bond-order (force field) run on ordered CdTe0.5Se0.5 (space group Cm, monoclinic), uniaxial strain ε = +1.5% along [010] finished: strain energy per atom = 1.107 meV per atom, stress along the uniaxial loading direction (positive for tension) = 0.758 GPa
PBEsol run on ordered In0.625Al0.375P (space group R3m, rhombohedral), R3m chemical order, 12% hetero-pairs finished: total energy with respect to the R3m configuration with 25% unlike-atom pairs = 1.315 meV per atom
PET-OMAD-S (machine-learned potential) run on AgAuCd2 (space group Fm-3m, cubic) finished: lowest zone-center optical phonon frequency (negative if imaginary) = 82.52 cm-1
MS2 run on InSe, sheet, -0.75% biaxial strain in its plane finished: hole conductivity effective mass (directional harmonic mean) = 4.172 mₑ
HSE06 run on Ga2In2Se3Te (space group P3m1, trigonal), (0001) plane strained biaxially by +0.5% finished: calculated E_g^dir = 0.580 eV
PBE run on ordered Mg0.2Zn0.8O (space group R-3m, rhombohedral), strained +2.25% in shear between [0001] and [11-20] finished: calculated E_g^dir = 1.171 eV [experimental value: Mg0.2Zn0.8O (alloy, Fm-3m): smallest direct gap = 4.73 eV (film, abstract says band gap)]
PBE run on Heusler Co2FeGe (space group Fm-3m, cubic), at a pressure of 2.5 GPa finished: net magnetic moment μ = 1.38 μB/atom [experimental value: Co2FeGe (Fm-3m) at ambient pressure: saturation moment per atom = 1.42 μB (polycrystal, saturation magnetisation at 5 K)]
PET-MAD-S 1.6+D3(BJ) (machine-learned potential) run on wurtzite GaN (space group P63mc) finished: cell volume per atom = 11.3 Å3/atom [experimental value: volume = 11.52 Å³/atom (diffraction)]